| Compound | Symmetry | Case | experiment | Functional | Remark | Result |
|---|---|---|---|---|---|---|
| Ruddlesden-Popper Sr2TiO4 | I4/mmm | V on Ti's site | - | the study of a defect in DD-RSH-CAM (with r²SCAN's lattice and size correction) | - | defect's donor level by DD-RSH-CAM, below the conduction-band bottom 3.16 eV |
| Be15 Ca1 S8 Se8 | Fmm2, No. 42 | - | - | r²SCANh | - | theoretical band gap with spin-orbit coupling 3.38 eV; density 3.33 g/cm³; energy above competing phases 97 meV/atom |
| In1 Sc1 Sn1 | Cmcm, No. 63 | - | - | r²SCAN+rVV10 | - | elongation of the equilibrium shape 1.14; flatness of the equilibrium shape 1.17; share of the equilibrium shape on its main form of face 37 %; mean surface energy of the equilibrium shape 1.02 J/m²; formation energy of a 5 nm particle -0.324 eV per atom; sphericity of the equilibrium shape 0.93 |
| Ge1 O8 Ti3 | P2/m, No. 10 | - | - | DFT-r2SCAN | - | energy of formation -2.94 eV/atom |
| ilmenite-type calcium tin oxide | - | - | band gap 4.4 eV (powder, optical absorption) | DFT-HSE06 | - | theoretical band gap 4.79 eV |
| orthorhombic molybdenum ditelluride | - | spin-paired calculation | MoTe2 (P63/mmc): density 7.7 g/cm³, cohesive energy 4.05 eV per atom (heats of formation) | DFT-r2SCAN | - | density 7.03 g/cm³; cohesive energy 3.68 eV/atom; states at Fermi level 0.163 per eV per atom |
| TbAl2Si2 | P-3m1 | (0001) surface | - | DFT-r2SCAN | - | work function 4.21 eV |
| Au1 Nb4 | Fmmm, No. 69 | - | - | DFT-r2SCAN | - | density 10.62 g/cm³; cohesive energy 5.91 eV/atom; states at Fermi level 0.89 per eV per atom |
| TbAgSe2 | I41md | - | TbAgSe2 (tetragonal, AgYbS2 type, I41md): density 7.17 g/cm³ (X-ray) | DFT-HSE06 | - | density 7.03 g/cm³; energy above competing phases 37 meV/atom |
| Au1 Pd2 Sc1 | Pmmn, No. 59 | - | - | r²SCAN+rVV10 | - | shear modulus 50 GPa; Young's modulus 137 GPa |
| Zr35Ti36CoAl36 | R-3m | - | - | DFT-r2SCAN | the magnetic order is undecided | largest atomic moment 1.91 μB; magnetisation 0.01 T; size of the spin polarisation at Fermi level 2 % |
| cubic PbHfO3 | Pm-3m | (211) surface | - | DFT-r2SCAN | perhaps lowered by a distortion | surface energy 1.03 J/m2 |
| BaCuScSe3 | Cmcm | (131) surface | - | r²SCAN+rVV10 | - | surface energy 0.71 J/m2 |
| mercury indium selenide | I-4, No. 82 | - | - | r²SCAN+rVV10 | - | shear modulus 16 GPa; Young's modulus 41 GPa |
| Bi1 Pt2 Sb1 | P-6m2, No. 187 | - | - | r²SCAN+rVV10 | - | shear modulus 32 GPa; Young's modulus 88 GPa |
| orthorhombic lanthanum scandate | - | - | volume 13.31 Å³/atom (diffraction) | DFT-r2SCAN | - | volume 13.3 Å³/atom |